Calculated properties

orthorhombic HoFeO3 by BLYP -> cell volume per atom 11.7 Å³/atom [measured: volume 11.22 Å³/atom (diffraction)]
Cr5Ge3 (I4/mcm, no. 140) by r2SCANh -> cell volume per atom 15.4 Å³/atom
C14 TiMn2 by BEEF-vdW -> cell volume per atom 12.7 Å³/atom [measured: volume 13.27 Å³/atom (diffraction)]
monoclinic ThC2 by rev-vdW-DF2 -> cell volume per atom 15.4 Å³/atom [measured: volume 14.69 Å³/atom (diffraction)]